DFT results

KSbO3 [R-3] | r2SCAN, of the electrons alone, at long wavelengths | optical index n 1.739 | double refraction 0.166
KAl2Ge [P4/nmm] | r2SCAN, from the Fermi surface | average unscreened plasma frequency 4.05 eV
Ca₂MgAsN [Ima2, orthorhombic] | r²SCAN | mean atomic volume 19.1 Å^3/atom
Lu3ScS2Br4 [P3m1] | r2SCAN+rVV10 | mean atomic volume 23.9 Å^3/atom
MgSb2O6 [P42/mnm] | r²SCAN | electron DOS mass 0.31 m₀ | electron effective mass in the lightest direction 0.29 m₀ | maximum directional electron effective mass 0.33 m₀ | splitting between the lowest and next conduction bands at the conduction band minimum 2.17 eV | hole density-of-states effective mass 1.57 m₀ | smallest principal effective mass of holes 1.51 m₀
MnPS3 [C2/m] | r2SCAN+rVV10 | electron DOS mass 2.59 m₀ | electron effective mass in the lightest direction 0.81 m₀ | maximum directional electron effective mass 7.92 m₀ | splitting between the lowest and next conduction bands at the conduction band minimum 0.75 eV | hole density-of-states effective mass 4.48 m₀ | smallest principal effective mass of holes 1.43 m₀
Zr₅Pd₃H [P6₃/mcm, hexagonal] | a learned potential, at 300 K with vibrations, on a structure that the potential relaxed and DFT didn't | volume at 300 K from a machine-learned potential including vibrational effects 17.57 Å^3/atom
wurtzite lithium bromide [P6₃mc, hexagonal] | r²SCAN | mean atomic volume 25.0 Å^3/atom; vs measured: LiBr (Fm-3m): volume = 20.81 Å³/atom (diffraction)